At the rSCAN level, a nanosheet of TiZrPTe2 shows an electronic density of states near the Fermi level (within about 0.2 eV) of 0.398 states/eV per atom.
At the HSE06@PBE level, cotunnite-type CaH2 (space group Pnma) shows a calculated Eg of 4.16 eV.
According to PBEsol, monoclinic CoNiSi4 (space group C2/m, no. 12) (-0.8% biaxial strain in the (001) plane) has an average volume per atom of 12.5 Å3/atom.
At the PBE+U level, tetragonal RbNa3Mn2F12 (space group P-4m2, no. 115) shows a lattice parameter a of 5.731 Å and a lattice constant c of 8.027 Å.
According to MACE-MPA-0 (machine-learned potential), cubic Ba2TaTiO6 (space group Fm-3m, no. 225) has a formation energy of -3.17 eV/atom.
According to LAK, CrNbCSi (space group R3m) (+2% biaxial strain in the (0001) plane) has a magnetic moment of 0.50 μ_B/atom.
According to PBEsol, monoclinic Pt3PdGe2Si2 (space group Pm, no. 6) has a formation energy of -0.62 eV/atom.
According to PET-MAD-S 1.6+D3(BJ) (machine-learned potential), hexagonal Ga2TeSe (space group P63mc, no. 186) has a VRH shear modulus G of 17.79 GPa, an E_VRH of 44.24 GPa, an elastic stiffness coefficient c11 of 84.01 GPa, an elastic stiffness coefficient c12 of 21.50 GPa, an elastic stiffness coefficient c13 of 9.61 GPa and an elastic stiffness coefficient c33 of 35.49 GPa.
At the PBEsol level, tetragonal RuO2 (space group P42/mnm, no. 136) shows a lattice parameter a of 4.463 Å, a lattice constant c of 3.092 Å, a mass density of 7.175 g/cm³, a mean NN distance of 1.932 Å, a smallest first-neighbour distance of ruthenium of 1.932 Å and a first-shell Ru bond distance (max.) of 1.972 Å. In experiments on it, a = 4.491, c = 3.106 Å (tetragonal) and the density is 6.97 g/cm³ (tetragonal, relative density).
According to LDA (VWN), rhombohedral Sn2SSe (space group R-3m, no. 166) (at 0.5 GPa) has a calculated Eg of 0.00 eV.
According to PBE, rhombohedral Nb3N2 (space group R-3m, no. 166) (+1% biaxial strain in the (0001) plane) has an electronic density of states near the Fermi level (within about 0.2 eV) of 0.473 states/eV per atom, an elastic strain energy of 3.146 meV/atom and a ⟨σ∥⟩ (tension positive) of 4.152 GPa.
At the PBE level, hexagonal SiO2 (space group P6322, no. 182) (-1.2% biaxial strain in the (0001) plane) shows an average volume per atom of 15.9 Å3/atom. Measurements on unstrained SiO2 (P3121) find a volume of 12.56 Å³/atom (diffraction).
According to r2SCAN, anticotunnite Na2S has an average volume per atom of 20.9 Å3/atom. In experiments on Na2S (Fm-3m), the volume is 23.39 Å³/atom (diffraction).
According to HSE06@PBE, tetragonal SnZnO2 (space group P4mm, no. 99) has a calculated Eg of 2.27 eV.
At the PET-MAD-S 1.6 (machine-learned potential) level, PdPtCo2O4 (space group P2/m) shows a VRH shear modulus G of 104.2 GPa and an E_VRH of 273.1 GPa.
According to LDA, 3C-SiC (space group F-43m) has a formation energy of -0.27 eV/atom. In the lab, SiC (F-43m) shows a formation enthalpy of -65.3 kJ/mol (cubic, beta, 298.15 K).
According to PBEsol, CsKF2 (space group P4/mmm) has a minimum optical phonon frequency ω_min at the Γ point (imaginary modes negative) of -29.27 1/cm.
According to optB88-vdW, rhombohedral SrAl2ZrO6 (space group R32, no. 155) (at 12 GPa) has a calculated lowest direct bandgap of 3.610 eV.
According to PBE, a sheet of InI has an IP of 4.88 eV.
According to LDA, MgZn3O4 (space group Pm) (Pm order with 38% unlike pairs) has a lattice parameter a of 5.541 Å, a b-axis lattice constant of 3.217 Å, a lattice constant c of 10.28 Å, a mass density of 5.157 g/cm³, a mean NN distance of 1.947 Å and a conventional unit-cell parameter β of 90.14 degrees.
According to PBEsol, tetragonal Ba2GeMoO6 (space group P4/mmm, no. 123) has a magnetic moment of 0.00 μ_B/atom.
According to PBEsol, orthorhombic TiSiO4 (space group Cmmm, no. 65) has a B0 of 256 GPa.
At the WC level, a nanosheet of SnGeSSe (+2% uniaxial strain along a shortest lattice vector) shows a directionally averaged hole effective mass (harmonic mean) of 0.180 m_e.
According to PBE0, trigonal Ga2AlP2N (space group P3m1, no. 156) has a calculated lowest direct bandgap of 0.522 eV.